MnAlB (Cmcm); r2SCAN meta-GGA; largest atomic moment 2.37 μB; magnetisation 0.00 T; size of the spin polarisation at Fermi level 0.0 %; lead of parallel spins over the best other order -97 meV per magnetic atom
FeCl2·2H2O (Immm, #71); HSE06+D3; calculated band gap 4.03 eV
Au2YbNa (Cmcm, #63); DFT (PBE); density 10.48 g/cm³; energy above competing phases 38 meV/atom; cohesive energy 2.78 eV/atom; states at Fermi level 0.67 per eV per atom
ZrLuAs (P4/nmm, #129); DFT (PBE); energy of formation -0.92 eV/atom
ErBaAgS3 (C2/m, #12); HSE06 hybrid DFT (remark: 4f levels left out); calculated band gap 1.76 eV
Ta3Sc2N5 (P-6m2, #187); r2SCAN meta-GGA; density 10.89 g/cm³; energy above competing phases 9 meV/atom; cohesive energy 7.34 eV/atom; states at Fermi level 0.014 per eV per atom
Ni3ZnO4 (I4/mmm, #139); r2SCAN meta-GGA; density 6.81 g/cm³; cohesive energy 4.56 eV/atom
hexagonal FeGe (P6/mmm); r2SCAN meta-GGA (remark: the magnetic order is undecided); largest atomic moment 2.34 μB; magnetisation 0.00 T; size of the spin polarisation at Fermi level 0.0 %; lead of parallel spins over the best other order -1 meV per magnetic atom; vs lab value: ordered moment 1.7 μB (for Fe, roughly); FeGe (B20, P213): saturation moment per atom 0.5 μB (bulk, field-saturated helimagnet)
SnCs2GeBr6 (Cm, #8); r²SCAN+rVV10; energy of formation -1.29 eV/atom
Tl2SCl6 (Fm-3m, #225); DD-RSH-CAM with spin-orbit coupling; calculated band gap 3.33 eV
RuVSe (F-43m); r2SCAN meta-GGA; volume 16.4 Å³/atom
MgHf2O5 (Cc), no spin; r2SCAN meta-GGA; energy of formation -3.47 eV/atom